orthorhombic Ti8CN3 [C222], +3.6% biaxial strain in the (001) plane by r²SCAN -> cell parameter a 6.095 Å, cell parameter along the b axis 9.209 Å, lattice parameter c 5.730 Å, ρ 4.511 g/cm3, mean distance to the closest neighbouring atom 2.099 Å, shortest C–neighbor distance in the first coordination shell 2.107 Å
trigonal TiZrO4 [P-3m1] by PBE+D3(BJ) -> cell parameter a 3.134 Å, lattice parameter c 9.066 Å, ρ 4.373 g/cm3, mean distance to the closest neighbouring atom 2.049 Å; vs experimental value: TiZrO4 (orthorhombic, Pbcn): density = 5.15 g/cm³ (theoretical density from unit cell)
tetragonal AlCo2Nb [P4/mmm] by PBE -> cell parameter a 2.797 Å, lattice parameter c 6.588 Å, ρ 7.662 g/cm3, mean distance to the closest neighbouring atom 2.525 Å
monoclinic Ge2STe [Cm], -0.75% biaxial strain in the (100) plane by LDA -> cell parameter a 7.101 Å, cell parameter along the b axis 3.927 Å, lattice parameter c 6.707 Å, ρ 5.728 g/cm3, mean distance to the closest neighbouring atom 2.574 Å, shortest Ge–neighbor distance in the first coordination shell 2.485 Å
orthorhombic ZnMgO2 [Pmc2_1] by PBEsol -> cell parameter a 3.270 Å, cell parameter along the b axis 5.609 Å, lattice parameter c 5.157 Å, ρ 4.273 g/cm3, mean distance to the closest neighbouring atom 1.966 Å
CaCO3 [Pnma], +2% biaxial strain in the (010) plane by PBE -> cell parameter a 6.801 Å, cell parameter along the b axis 8.402 Å, lattice parameter c 4.633 Å, ρ 2.511 g/cm3, mean distance to the closest neighbouring atom 1.516 Å, shortest C–neighbor distance in the first coordination shell 1.295 Å; vs experimental value: CaCO3 (Pnma): a = 5.739, b = 4.962, c = 7.971 Å (diffraction, on the paper's own axes); unstrained CaCO3 (aragonite, Pnma): density = 2.94 g/cm³ (specific gravity)
alpha-AgF2, -1% uniaxial strain along [100] by r²SCAN+D3(BJ) -> cell parameter a 5.146 Å, cell parameter along the b axis 5.658 Å, lattice parameter c 5.599 Å, ρ 5.943 g/cm3, mean distance to the closest neighbouring atom 2.088 Å, shortest F–neighbor distance in the first coordination shell 2.088 Å; vs experimental value: AgF2 (Pbca): a = 5.101, b = 5.568, c = 5.831 Å (diffraction, on the paper's own axes); unstrained AgF2 (Pbca): density = 5.942 g/cm³ (293 K)
tetragonal Pb5STe4 [I4/mmm], at 1 GPa by PBEsol -> cell parameter a 4.464 Å, lattice parameter c 31.44 Å, ρ 8.367 g/cm3, mean distance to the closest neighbouring atom 3.082 Å, shortest S–neighbor distance in the first coordination shell 2.912 Å, longest S bond length in the first coordination shell 3.157 Å
Ti2SiGe [C2/m] by PBEsol -> cell parameter a 4.365 Å, cell parameter along the b axis 3.639 Å, lattice parameter c 7.523 Å, ρ 5.478 g/cm3, mean distance to the closest neighbouring atom 2.593 Å, lattice parameter β (conventional cell) 94.83 degrees
rhombohedral BiLiO3 [R-3c], at 5 GPa by r²SCAN -> cell parameter a 5.311 Å, lattice parameter c 14.03 Å, ρ 7.671 g/cm3, mean distance to the closest neighbouring atom 1.910 Å, shortest Li–neighbor distance in the first coordination shell 1.867 Å, longest Li bond length in the first coordination shell 1.867 Å
orthorhombic CuSrBaO3 [Imm2], -0.75% biaxial strain in the (001) plane by PBEsol -> cell parameter a 3.633 Å, cell parameter along the b axis 3.998 Å, lattice parameter c 12.81 Å, ρ 6.005 g/cm3, mean distance to the closest neighbouring atom 2.152 Å, shortest O–neighbor distance in the first coordination shell 1.905 Å
tetragonal ZnCu2Ni [P4/mmm], at 3 GPa by PBEsol -> cell parameter a 3.522 Å, lattice parameter c 3.625 Å, ρ 9.274 g/cm3, mean distance to the closest neighbouring atom 2.491 Å, shortest Zn–neighbor distance in the first coordination shell 2.491 Å, longest Zn bond length in the first coordination shell 2.527 Å; vs experimental value: ZnCu2Ni (P4/mmm) at ambient pressure: a = 3.635, c = 3.635 Å
trigonal AlGa2N3 [P-3m1], at 3 GPa by PBE -> cell parameter a 2.961 Å, lattice parameter c 7.260 Å, ρ 6.279 g/cm3, mean distance to the closest neighbouring atom 2.082 Å, average distance from the Ga site to its 6 nearest neighbors 2.115 Å
PdNi3 [Pmmm] by PBEsol -> cell parameter a 2.578 Å, cell parameter along the b axis 3.486 Å, lattice parameter c 5.146 Å, ρ 10.15 g/cm3, mean distance to the closest neighbouring atom 2.456 Å
wurtzite CdSe [P6_3mc], -0.5% uniaxial strain along [0001] by PBE -> cell parameter a 4.394 Å, lattice parameter c 7.124 Å, ρ 5.335 g/cm3, mean distance to the closest neighbouring atom 2.684 Å, shortest Se–neighbor distance in the first coordination shell 2.684 Å, longest Se bond length in the first coordination shell 2.687 Å; vs experimental value: unstrained CdSe (cadmoselite, wurtzite type, P63mc): density = 5.66 g/cm³ (X-ray density); unstrained CdSe (hexagonal, point group 6mm, P63mc): a = 4.3 Å (single crystal)
monoclinic Pb2P2O7 [P2_1/c], +1.5% biaxial strain in the (001) plane by PBEsol -> cell parameter a 5.196 Å, cell parameter along the b axis 10.31 Å, lattice parameter c 7.128 Å, ρ 5.570 g/cm3, mean distance to the closest neighbouring atom 1.663 Å, shortest P–neighbor distance in the first coordination shell 1.518 Å; vs experimental value: unstrained Pb2P2O7 (P-1): density = 6.52 g/cm³
tetragonal IrSr2O2S2 [I4/mmm] by PBEsol -> cell parameter a 4.051 Å, lattice parameter c 14.64 Å, ρ 6.408 g/cm3, mean distance to the closest neighbouring atom 2.341 Å
orthorhombic Ti4Zr3N7 [Immm] by PBE -> cell parameter a 3.114 Å, cell parameter along the b axis 4.430 Å, lattice parameter c 21.85 Å, ρ 6.207 g/cm3, mean distance to the closest neighbouring atom 2.158 Å, shortest Ti–neighbor distance in the first coordination shell 2.114 Å
Sc3CoB4 [Immm] by PBE -> cell parameter a 3.974 Å, cell parameter along the b axis 5.131 Å, lattice parameter c 10.25 Å
PtNi3SiGe3 [Pm], -3.6% biaxial strain in the (001) plane by PBEsol -> cell parameter a 5.149 Å, cell parameter along the b axis 3.363 Å, lattice parameter c 6.114 Å, ρ 9.680 g/cm3, mean distance to the closest neighbouring atom 2.327 Å, shortest Pt–neighbor distance in the first coordination shell 2.337 Å
tetragonal HfBa2O4 [I4/mmm], -2% uniaxial strain along [001] by PBEsol -> cell parameter a 4.164 Å, lattice parameter c 13.17 Å, ρ 7.520 g/cm3, mean distance to the closest neighbouring atom 2.221 Å, shortest O–neighbor distance in the first coordination shell 2.071 Å, longest O bond length in the first coordination shell 2.082 Å
tetragonal InCuO2 [P4mm] by PBE -> cell parameter a 4.002 Å, ρ 6.622 g/cm3, mean distance to the closest neighbouring atom 2.077 Å, shortest Cu–neighbor distance in the first coordination shell 2.014 Å, longest Cu bond length in the first coordination shell 2.014 Å
monoclinic Ni2GeSi [P2_1], +1% biaxial strain in the (001) plane by PBEsol -> cell parameter a 4.632 Å, cell parameter along the b axis 4.570 Å, lattice parameter c 4.535 Å, ρ 7.547 g/cm3, mean distance to the closest neighbouring atom 2.371 Å, shortest Si–neighbor distance in the first coordination shell 2.341 Å
monoclinic Sn4Pb4CuAu [C2], +1% biaxial strain in the (001) plane by PBE -> cell parameter a 6.896 Å, cell parameter along the b axis 12.04 Å, lattice parameter c 6.675 Å, ρ 9.373 g/cm3, mean distance to the closest neighbouring atom 2.865 Å, shortest Sn–neighbor distance in the first coordination shell 2.755 Å
orthorhombic SnPdPtSi [Pmc2_1], -0.5% biaxial strain in the (010) plane by PBEsol -> cell parameter a 3.685 Å, cell parameter along the b axis 6.462 Å, lattice parameter c 5.743 Å, ρ 10.89 g/cm3, mean distance to the closest neighbouring atom 2.457 Å, shortest Pt–neighbor distance in the first coordination shell 2.473 Å
Ca2Fe7P4 [Pmn21] by PBE -> cell parameter a 3.721 Å, cell parameter along the b axis 9.373 Å, lattice parameter c 10.39 Å
trigonal Nb2MgBa3O9 [P-3m1], -3.6% uniaxial strain along [0001] by r²SCAN -> cell parameter a 5.829 Å, lattice parameter c 6.840 Å, ρ 6.321 g/cm3, mean distance to the closest neighbouring atom 2.146 Å, shortest Nb–neighbor distance in the first coordination shell 1.919 Å, longest Nb bond length in the first coordination shell 2.086 Å; vs experimental value: unstrained Nb2MgBa3O9 (P-3m1): a = 5.775, c = 7.088 Å (diffraction); unstrained Nb2MgBa3O9 (perovskite, P-3m1): density = 6.211 g/cm³ (theoretical density from lattice constants)
monoclinic TaTiSi2 [Pm], at 5 GPa by r²SCAN -> cell parameter a 4.446 Å, cell parameter along the b axis 7.466 Å, lattice parameter c 7.056 Å, ρ 8.081 g/cm3, mean distance to the closest neighbouring atom 2.552 Å, shortest Si–neighbor distance in the first coordination shell 2.533 Å
CoAuSi4 [R-3m], +0.8% biaxial strain in the (10-10) plane by PBE -> cell parameter a 3.896 Å, lattice parameter c 21.02 Å, ρ 6.586 g/cm3, mean distance to the closest neighbouring atom 2.360 Å, shortest Co–neighbor distance in the first coordination shell 2.290 Å, longest Co bond length in the first coordination shell 2.379 Å
tetragonal V4SrCs2O12 [P4/mmm], -3% uniaxial strain along [001] by r²SCAN -> cell parameter a 7.992 Å, lattice parameter c 5.460 Å, ρ 3.567 g/cm3, mean distance to the closest neighbouring atom 1.892 Å, shortest Sr–neighbor distance in the first coordination shell 2.601 Å, longest Sr bond length in the first coordination shell 2.601 Å; vs experimental value: unstrained V4SrCs2O12 (P4/mmm): a = 7.916, c = 5.58 Å (diffraction)
tetragonal CuBiSeO [P4/nmm] by PBE -> cell parameter a 3.949 Å, lattice parameter c 9.081 Å, ρ 8.617 g/cm3, mean distance to the closest neighbouring atom 2.437 Å, shortest Se–neighbor distance in the first coordination shell 2.525 Å, longest Se bond length in the first coordination shell 2.525 Å; vs experimental value: a = 3.926, c = 8.918 Å (ZrCuSiAs-type tetragonal, ceramic, 300 K, XRD Rietveld refinement), density = 8.9 g/cm³ (298 K, theoretical density from cell)
LiPt6Pd [P4/mmm], -3% uniaxial strain along [001] by PBE -> cell parameter a 3.958 Å, lattice parameter c 7.629 Å, ρ 17.84 g/cm3, mean distance to the closest neighbouring atom 2.727 Å, shortest Li–neighbor distance in the first coordination shell 2.705 Å, longest Li bond length in the first coordination shell 2.799 Å